Simulation summary

formula	symmetry	system	theory	remark	computed band gap [eV]	experimental value
CdZrF6	R-3	-	HSE	-	8.14	-
Ba3Cu2H8	R-3m, rhombohedral	-	an optimally tuned hybrid with spin-orbit coupling	-	3.08	-
SrCaMgAs2	Cmc2_1, orthorhombic	-	HSE	-	1.54	-
DyLuS3	Pnma, orthorhombic	-	HSE	4f levels left out	1.42	-
Tb2Ni2Al	Immm	-	r²SCAN	4f levels left out	0.00	-
BaBiO2I	Cmcm, orthorhombic	-	HSE	-	3.95	-
KBe4P3	P4/mmm, tetragonal	-	HSE	-	1.30	-
LaAl2	I4_1/amd, tetragonal	-	r²SCAN	-	0.00	LaAl2 (Fd-3m): band gap = 0 eV (a metal, no gap)
Na3AlS3	P21/c	-	HSE	-	4.05	-
FeOBr	Pmmn	-	r2SCAN+rVV10	-	1.26	-
Tl5GaS4	P-1	-	HSE	-	1.55	-
tetragonal CsPb2Cl5	-	-	HSE	-	4.82	optical gap = 4.27 eV (tetragonal layered, optical absorption)
Sr2MnFeO6	P-6m2, hexagonal	-	r2SCAN+U	-	0.00	-
KCaAl6Si2	P4/mmm, tetragonal	-	GGA-PBE	-	0.00	-
LaCu2P2	I4/mmm, tetragonal	nonmagnetic calculation	r2SCAN+rVV10	-	0.00	-
H-phase Ti2AlC	-	-	r²SCAN	-	0.00	band gap = 0 eV (MAX phase, a metal, no gap)
PbF4	I4/mmm, tetragonal	-	r²SCAN	-	2.69	-
NiInSbO6	P312, trigonal	-	HSE	-	2.78	-
CoBe3Al2	R3m, rhombohedral	-	r²SCAN	-	0.00	-
RbNaMg2H6	P4/mmm	-	HSE	-	3.60	-
Li7Mg2Ga7O16	P2/m, monoclinic	-	HSE	-	5.84	-
Cs3MgICl4	I4/mcm	-	DD-RSH-CAM with spin-orbit coupling	-	6.79	-
BaZnO2	P3_121, trigonal	-	DD-r2SCANH with spin-orbit coupling	-	5.00	-
CsKMg2F6	Fm-3m	-	HSE	-	8.90	-